First-principles data

crystal & space group & system & functional & remark & result & measured \\
\hline
In2GaAlP4 & R3m & - & CHGNet 0.3.0 (machine-learned potential) & - & volume 23.1 Å³ per atom & - \\
ZnGeSi2N4 & I-4 & -2% uniaxial strain parallel to [001] & PBEsol & - & lattice parameter along the a axis 4.726 Å; unit-cell parameter c 7.969 Å; theoretical density 4.669 g/cm³; average nearest-neighbor distance 1.855 Å; d_min(Ge–first shell) 2.258 Å; distance from Ge to its farthest first-shell neighbor 2.258 Å & - \\
Sn2Na & Fmmm & - & PBE+D3(BJ) & - & volume 26.6 Å³ per atom & Sn2Na (C2/m): volume = 28.91 Å³/atom (150 K, diffraction) \\
In2PAs & P3m1 & -0.5% uniaxial strain parallel to [0001] & PBEsol & - & mean ε_trans 0.113 % & - \\
In4PAs2Sb & Pmm2 & - & GFN1-xTB (tight binding) & without LO-TO splitting & highest Γ-point phonon frequency 325 cm^-1 & - \\
ZnCd3Se2Te2 & Cm & ε = -3% along [001], all other strain components zero & r²SCAN & - & hole effective mass (harmonic mean over directions) 0.255 mₑ; longitudinal stress in uniaxial tension (+) or compression (−) -2.336 GPa & - \\
PdTe2 & P-3m1 & - & LDA & doubtful: it includes the strain energy of another functional's geometry & ΔHf -0.32 eV/atom & formation enthalpy = -75.75 kJ/mol (298.15 K, solution calorimetry) \\
Co3S4 & Fd-3m & +2.25% biaxial strain in the (001) plane, other dimensions held & PBEsol & - & average nearest-neighbor distance 2.163 Å; d_min(Co–first shell) 2.129 Å; distance from Co to its farthest first-shell neighbor 2.259 Å & - \\
Al3PAsSb & P3m1 & - & PBE0@PBE & - & computed direct gap Eg,dir 1.960 eV & - \\
HfGe3Se6S2 & - & sheet & r²SCAN & - & electron work function 5.93 eV & - \\
Zn4HgTe5 & I-4m2 & - & SevenNet-l3i5 (machine-learned potential) & - & C44 25.51 GPa & - \\
β-Fe2PO5 & - & pressure: 10 GPa & LAK & - & net magnetization 0.00 μ_B/atom & - \\
NbV2TiO8 & Pmmm & +1.6% uniaxial strain parallel to [100] & PBE & - & distance from O to its farthest first-shell neighbor 1.995 Å; mean ε_trans -0.514 % & - \\
NbSrO3 & Pm-3m & pressure: 20 GPa & PBEsol+SOC & - & computed band-gap energy 0.00 eV & - \\
In2TeS & Fdd2 & - & HSE06@PBE & - & computed band-gap energy 1.46 eV & - \\
ZnCo5O8 & F-43m & - & r²SCAN & - & net magnetization 0.21 μ_B/atom & - \\
W3Ti3Nb2N8 & P3m1 & +2% biaxial strain parallel to (0001) & PET-OMAD-S (machine-learned potential) & - & strain-induced change in total energy 14.18 meV atom⁻¹; mean in-plane stress (negative in compression) 11.03 GPa & - \\
Sn2CSi & P3m1 & +2.4% uniaxial strain parallel to [0001] & PBE & - & N(E) within ~0.2 eV of EF 0.197 states/eV per atom; Fermi-surface average of vF 3.945 10⁵ m/s; strain-induced change in total energy 5.607 meV atom⁻¹; longitudinal stress in uniaxial tension (+) or compression (−) 3.442 GPa & - \\
AlGaO3 & Cm & ε_biax = +2.25% in the (001) plane, all other strains zero & PBE & - & computed direct gap Eg,dir 2.974 eV & AlGaO3 (alloy, R-3c): band gap = 6.45 eV (film, XPS energy-loss onset) \\
SnZnCu2O4 & P4mm & - & rev-vdW-DF2 & - & computed band-gap energy 0.00 eV & - \\
Pb2SeTe & P3m1 & - & PBE & - & electron effective mass 0.74 mₑ & - \\
ZrW3Se8 & Pmm2 & -1% uniaxial strain parallel to [001] & PBE+D3(BJ) & - & lattice parameter along the a axis 3.356 Å; b lattice parameter 12.71 Å; unit-cell parameter c 5.787 Å; theoretical density 8.572 g/cm³; average nearest-neighbor distance 2.554 Å; d_min(Se–first shell) 2.543 Å & - \\
HfSi2 & I4/mmm & - & r²SCAN & - & N(E) within ~0.2 eV of EF 0.579 states/eV per atom; Fermi-surface average of vF 6.143 10⁵ m/s; total energy with respect to the Cmcm structure 280.2 meV atom⁻¹ & - \\
rock-salt GeC & Fm-3m & +3% biaxial strain in the (001) plane, other dimensions held & LDA & without LO-TO splitting & highest Γ-point phonon frequency 252 cm^-1 & - \\